1. trigonal trimagnesium diantimonide (Mg3Sb2) (space group P-3m1): PET-MAD-S 1.6 (machine-learned potential) mean atomic volume 26.1 Å3/atom [experimental value: volume = 26.18 Å³/atom (diffraction)]
2. rhombohedral CaZnO2 (space group R3m): rigid-ion Morse (force field) lowest optical phonon frequency at Γ (imaginary shown as negative) 72.81 cm^-1
3. tetragonal K3TaO8 (space group I-42m), (001) in-plane biaxial strain of -0.75%: r2SCAN+D3(BJ)-ATM mean atomic volume 14.6 Å3/atom
4. orthorhombic ordered W0.5Mo0.5 (space group Cmmm), +2.4% equibiaxial strain in (100), other strain components zero: CHGNet 0.3.0 (machine-learned potential) lowest optical phonon frequency at Γ (imaginary shown as negative) 31.49 cm^-1
5. monoclinic InNbP2I2 (space group P2/m), at 3 GPa: PBE+D3(BJ) lattice parameter along the a axis 5.892 Å, b-axis length 3.678 Å, c 6.809 Å, calculated density 6.019 g/cm^3, mean nearest-neighbor separation 2.591 Å, shortest center-to-vertex distance in the Nb coordination polyhedron 2.432 Å
6. fcc metallic silver, [110] axis strained uniaxially by +2.4%: SCC-DFTB (tight binding) strain energy 1.540 meV per atom, σ_uniaxial (tensile > 0) 1.073 GPa
7. monoclinic CaCdI4 (space group P2/m): PBE+D4 bulk elastic modulus 16 GPa
8. ZnSc2GeO6 (space group I4/m): MACE-MPA-0 (machine-learned potential) mean atomic volume 10.7 Å3/atom
9. tetragonal Sr2TiNbO6 (space group P4/mmm), (001) in-plane biaxial strain of +3%: MACE-MPA-0 (machine-learned potential) (remark: without LO-TO splitting) maximum zone-center phonon frequency (no LO-TO splitting) 609 cm^-1
10. Zr2InC MAX phase: PET-MAD-S 1.6 (machine-learned potential) mean atomic volume 18.5 Å3/atom
11. hexagonal tungsten dinitride (WN2) (space group P63/mmc), [0001] axis strained uniaxially by +2.4%: DFT-PBEsol calculated energy gap 1.02 eV
12. trigonal Sc5FeN6 (space group P-3m1): PET-OMat-S (machine-learned potential) lowest optical phonon frequency at Γ (imaginary shown as negative) 109.6 cm^-1
13. cubic CuAg3Cl4 (space group P-43m): PET-OMat-S (machine-learned potential) mean atomic volume 25.4 Å3/atom
14. monoclinic ordered Hf0.5Ti0.5Si2 (space group C2/m): MACE-MPA-0 (machine-learned potential) mean atomic volume 15.3 Å3/atom
15. orthorhombic Zr3W3Zn4 (space group Amm2), using the Ti3W3Zn4 cell parameters: DFT-PBE mean density of states in a window of roughly ±0.2 eV centred on EF 0.837 states/eV per atom
16. trigonal PdAu3Sn (space group P3m1), (0001) in-plane biaxial strain of -1.5%: PET-OMAD-S (machine-learned potential) strain energy 4.169 meV per atom, average in-plane stress (tensile positive) -2.271 GPa